Task: estimate the DFT (PBEsol) result for trigonal CoRu (P-3m1).
Answer: volume 12 Å³ per atom

Task: estimate the DFT (PBEsol) result for trigonal Ta3TiC2Ge2 (P3m1).
Answer: volume 14 Å³ per atom

Q: What does r2SCAN meta-GGA give for trigonal HfW4Si3C8 (P3m1) (-1.5% equibiaxial strain in (0001))?
A: The volume is 12 Å³ per atom.

Task: estimate the r2SCAN+rVV10 result for orthorhombic Ta6W5Al (Immm).
Answer: volume 17 Å³ per atom

Q: What does r2SCAN meta-GGA give for cubic ScB3N4 (P-43m) (P-43m site ordering)?
A: The volume is 8 Å³ per atom.

Task: estimate the WC result for Hf2OF5 (Immm).
Answer: volume 17 Å³ per atom

Q: What does DFT-LDA give for orthorhombic IF5 (Cmc21) (+2% equibiaxial strain in (001))?
A: The volume is 14 Å³ per atom.
Measurements on unstrained IF5 (C2/c) find a volume of 15.91 Å³/atom (diffraction).

Q: What does r2SCAN meta-GGA give for tetragonal AgCdSbS4 (I-4)?
A: The volume is 27 Å³ per atom.

Q: What does PET-OMAD-S (machine-learned potential) give for tetragonal Ru2Al3 (I4/mmm) (-0.5% equibiaxial strain in (001))?
A: The volume is 13 Å³ per atom.

Task: estimate the optPBE-vdW result for 1T-ZrTe2 (P-3m1).
Answer: volume 32 Å³ per atom

Q: What does r2SCAN meta-GGA give for rhombohedral RbPbCl3 (R-3)?
A: The volume is 36 Å³ per atom.

Q: What does r2SCAN meta-GGA give for α-TiAu (-2% equibiaxial strain in (001))?
A: The volume is 17 Å³ per atom.
In experiments on unstrained TiAu (Pm-3m), the volume is 17.23 Å³/atom (diffraction).